Simulation summary

We ran PET-OMat-S (machine-learned potential) on C₂Si₂SnV [P3m1, No. 156] (remark: without LO-TO splitting) and found that its top optical phonon is 796 cm-1.
When Ta₃SnS₆ (tantalum tin sulfide) [P6₃/mcm, No. 193] is calculated with PBE, the lattice constant a is 5.806 Å, the lattice constant c is 14.71 Å, the density is 6.603 g/cm³ and the mean distance to the nearest neighbour is 2.523 Å.
When W2ReO9 [Cmmm] is calculated with LDA (remark: doubtful: it includes the strain energy of another functional's geometry), the energy of formation is -2.3 eV/atom.
When InGaN2 [P3m1] (-1% biaxial strain in the (0001) plane) is calculated with PBE (remark: without LO-TO splitting), the top optical phonon is 629 cm-1.
We ran PBEsol on RbLaZr₂S₆ (rubidium lanthanum zirconium sulfide) [P4/mmm, No. 123] and found that its density is 4.129 g/cm³, its mean distance to the nearest neighbour is 2.657 Å, its lattice constant a is 4.943 Å, its lattice constant c is 9.863 Å and its mean distance from the Zr site to its 6 nearest neighbours is 2.488 Å.
When Hg2ZnTe3 [I-4m2] is calculated with Stillinger-Weber (force field), the volume is 32 Å³/atom.
When AlAs₃In₆P₄ [R3m, No. 160] is calculated with PET-OMat-S (machine-learned potential), the elastic constant C44 is 26.29 GPa.
When hexagonal Na₃Sb (+2.4% (112̄0) biaxial strain) is calculated with revPBE (remark: without LO-TO splitting), the top optical phonon is 183 cm-1.
We ran r2SCAN on Nb₂CuAl intermetallic [Pmmm, No. 47] (+2% biaxial strain in (001), no Poisson relaxation) and found that its density of states within about 0.2 eV of the Fermi level is 0.606 states/eV per atom, its mean Fermi velocity is 3.925 10⁵ m/s, its energy relative to the unstrained cell is 13.49 meV/atom and its mean in-plane stress, positive in tension is 6.773 GPa.
When Cs₂AuInCl₆ (cesium gold indium chloride) [Pmn2₁, No. 31] is calculated with LDA, the theoretical band gap is 0.8 eV.
We ran SevenNet-l3i5 (machine-learned potential) on Ru2Co3Ni3 [P-4m2] and found that its lowest optical phonon at the zone centre (negative if imaginary) is 126.1 cm⁻¹.
We ran PBEsol on ordered InCl₀.₇₅Br₀.₂₅ [P4/mmm, No. 123] (under 4.5 GPa pressure) and found that its lattice constant a is 3.636 Å, its lattice constant c is 14.42 Å, its density is 5.622 g/cm³, its mean distance to the nearest neighbour is 3.127 Å, its shortest distance from In to its first shell of neighbours is 3.114 Å and its longest distance from In to its first shell of neighbours is 3.860 Å.
We ran PBEsol on CHf₂MoN₂ [P3m1, No. 156] (constrained to the Ti₂MoCN₂ lattice) and found that its mean distance to the nearest neighbour is 2.105 Å and its mean distance from the Hf site to its 6 nearest neighbours is 2.140 Å.
When Mo₃S₅Se₃W [Cm, No. 8] is calculated with PBE+D3(BJ), the lattice constant a is 25.31 Å, the lattice constant b is 3.198 Å, the lattice constant c is 5.535 Å, the density is 6.601 g/cm³, the mean distance to the nearest neighbour is 2.432 Å and the β of the conventional cell is 102.6 °.
We ran r2SCAN on Hf₂ZrO₆ (hafnium zirconium oxide) [I4/mmm, No. 139] (under 12 GPa pressure) (remark: doubtful) and found that its hole mass (harmonic mean over directions) is 0.703 m_e.
In the lab, O3SnSr (Pnma) shows a band gap of 4.16 eV. When cubic O₃SnSr [Pm3̄m, No. 221] is calculated with r2SCAN, the theoretical band gap is 2.2 eV.
We ran PBE on Ge₂NbSi₂Ti₃ [Pm, No. 6] (+3% (001) biaxial strain) and found that its volume is 16 Å³/atom.
Measurements on AgBr (Fm-3m) at ambient pressure find a volume of 24.04 Å³/atom (diffraction). When rock-salt AgBr [Fm3̄m, No. 225] (under 3 GPa pressure) is calculated with PBE, the volume is 23 Å³/atom.
When AlBNSb [P6̄m2, No. 187] is calculated with PBE+D3(BJ) (remark: doubtful), the shear modulus (Hill average) is 42.10 GPa, the Young's modulus (Hill average) is 106.3 GPa, the elastic constant C11 is 328.1 GPa, the elastic constant C12 is 153.4 GPa, the elastic constant C13 is 12.24 GPa and the elastic constant C33 is 34.54 GPa.
When YSc2GaN4 [P4/mmm] is calculated with MACE-MPA-0 (machine-learned potential), the lowest optical phonon at the zone centre (negative if imaginary) is -213.7 cm⁻¹.
We ran PBE on CdNSbTi [P3m1, No. 156] and found that its density is 5.257 g/cm³, its mean distance to the nearest neighbour is 2.166 Å, its lattice constant a is 4.126 Å, its lattice constant c is 6.343 Å and its mean distance from the Cd site to its 8 nearest neighbours is 2.903 Å.
When ordered Cs₀.₅Rb₀.₅H [R3̄m, No. 166] is calculated with PBE, the energy of formation is -0.2 eV/atom.
As measured, unstrained BaO3Ti (P4mm) has a highest zone-centre phonon of 515 cm⁻¹ (single crystal, Raman). We ran rigid-ion Morse (force field) on tetragonal perovskite BaO₃Ti (+3% (110) biaxial strain) (remark: doubtful; without LO-TO splitting) and found that its top optical phonon is 638 cm-1.
When LiAlO₂ (lithium aluminum oxide) [P4₁2₁2, No. 92] (+0.8% (001) biaxial strain) is calculated with PBE0@PBE, the theoretical band gap is 7.1 eV.